formula	symmetry	case	expt.	method	remark	result
GaScN2	C2/m, #12	-	-	PET-MAD-S 1.6+D3(BJ) (machine-learned potential)	-	E_f -1.26 eV/atom
cubic Laves phase LaAl2	Fd-3m	-	C11 = 144 GPa	GGA-PBE	-	density of states within about 0.2 eV of the Fermi energy 0.646 states/eV per atom; G_Hill 46.92 GPa; polycrystalline Young's modulus (Hill) 114.2 GPa; c11 138.8 GPa; c12 31.53 GPa; c44 42.91 GPa
LuTaO4	I-4m2	-	-	DFT-LDA	-	elastic Debye temperature θ_D 332.3 K
Pb2ZrTiO6	P4mm, #99	+1.2% biaxial strain in the (001) plane	-	GGA-PBEsol	without LO-TO splitting	highest Γ-point phonon frequency 787 cm-1
KLiBi2O6	R32, #155	-	-	GGA-PBEsol	doubtful: the gap is so narrow that the bands may be inverted	electron effective mass 1.05 m_e
CsCl-type RuSi	Pm-3m	on the lattice of RuAl	-	revPBE	doubtful	average v_F 7.981 10⁵ m/s
rock-salt InP	Fm-3m, #225	-	InP (F-43m): formation enthalpy = -88.7 kJ/mol (298 K)	r²SCAN	-	E_f -0.10 eV/atom
HfZr3O8	Amm2, #38	-	-	r²SCAN	-	lattice constant a 3.594 Å; lattice constant b 7.183 Å; c-axis length 10.43 Å; calculated density 7.159 g/cm^3; mean nearest-neighbour distance 2.068 Å; shortest center-to-vertex distance in the O coordination polyhedron 2.056 Å
Li6SiMoO8	Pm, #6	-	-	HSE06@PBE	-	calculated minimum direct band gap 4.680 eV
Rb2Ni3S4	Fmmm, #69	-	-	vdW-DF-cx	-	calculated minimum direct band gap 0.781 eV
SnGeSi2O8	Imm2, #44	-	-	WC	-	calculated minimum direct band gap 2.674 eV
Ni2In3	P-3m1, #164	-1% biaxial strain in the (0001) plane	unstrained Ni2In3 (P-3m1): volume = 17.65 Å³/atom (diffraction)	DFT-LDA	-	volume 16.7 Å^3/atom
MnCl2	C2/m	+1.5% shear strain between [010] and [100]	-	DFT-LDA	doubtful	electron effective mass 1.84 m_e
MnFeIn4O8	F-43m	-	-	PW91	not the ground state	maximum local spin moment 4.575 μ_B
Ge7Si3	R3m, #160	-	-	GGA-PBE	doubtful	electron effective mass 0.14 m_e
KNaH2S2	Pm, #6	-	-	revPBE	-	electron effective mass 0.40 m_e